We ran TASK on BeHg3Te4 (#121) and found that its calculated band gap is 0.7 eV.
When neutral silver on the tin site in BaAgSn (#129) (periodic cell with 24 atoms) is calculated with r²SCAN, the density of states within about 0.4 eV of the Fermi level is 0.540 states/eV per atom.
When neutral rubidium on the cesium site in CsRbTe (#129) (24-atom cell, chemical potentials of the pure elements) is calculated with LAK (remark: doubtful: it includes the strain energy of another functional's geometry), the defect formation energy is 0.1 eV.
We ran GGA-PBEsol on a neutral rhodium vacancy in TiRhAl5 (#123) (periodic cell with 28 atoms) and found that its density of states within about 0.4 eV of the Fermi level is 0.444 states/eV per atom.
When BeAg2SiSe4 (#82) is calculated with GGA-PBEsol, the onset of strong absorption (10 per μm) is 2.308 eV, the reflectance at 589 nm is 31.28 %, the refractive index at 589 nm is 3.525, the extinction coefficient at 589 nm is 0.206, the refractive index at 193 nm is 2.038 and the extinction coefficient at 193 nm is 1.947.
We ran GAM on the (100) surface of GaAl4P2As3 (I-4m2) (4.0 Å film) and found that its electron affinity is 3.3 eV.
When a sheet of CaHI (P4/nmm) (3 layers) is calculated with PBEsol+D3(BJ), the electron affinity is 3.0 eV.
When the YSc4N5(100) surface (#12) (9.3 Å thick layer) is calculated with r²SCAN, the calculated band gap is 0.9 eV.
We ran r²SCAN on NiPtBi2O8 (P2/m) and found that its density of states within about 0.4 eV of the Fermi level is 0.182 states/eV per atom, its spin polarisation near the Fermi level is -8.86 % and its largest spin moment on one atom is 1.582 μB.
When substitutional zinc on the molybdenum site (site 1 of 2) in molybdenum mononitride (MoN) (#194) (dopant: Zn, 6.25%) is calculated with MS-PBEl, the density of states within about 0.4 eV of the Fermi level is 0.355 states/eV per atom.
We ran optB88-vdW on a neutral strontium vacancy (20-fold site) in SrPt3 (#166) (periodic cell with 36 atoms) and found that its density of states within about 0.4 eV of the Fermi level is 0.622 states/eV per atom.
When CaAg4Al6 (#187) is calculated with r²SCAN, the lattice constant a is 7.443 Å and the lattice constant c is 4.198 Å.
We ran HSE06 on Ru substituting for W in 2H-WTe2 (P63/mmc) (1 in 8) and found that its calculated widest gap near the Fermi level is 0.679 eV and its calculated gap between filled and empty levels is 0.679 eV. As measured, WTe2 (6-layer polytype, Pmn21) has a band gap of 0.03 eV (film, doped, 2 layers, 10 K, ARPES).
When the MgY4Zn2Al(10-10) surface (#166) (7.3 Å thick layer) is calculated with HSE06, the calculated band gap is 0.0 eV.
We ran r²SCAN on the chalcopyrite GaAs0.5Sb0.5(110) surface (4.2 Å thick layer) and found that its calculated smallest direct gap is 1.771 eV. When bulk GaAs0.5Sb0.5 (alloy, F-43m) is measured, the band gap is 0.81 eV.
When Y4HfN5 (#87) is calculated with HSE12s, the density of states within about 0.2 eV of the Fermi level is 0.124 states/eV per atom.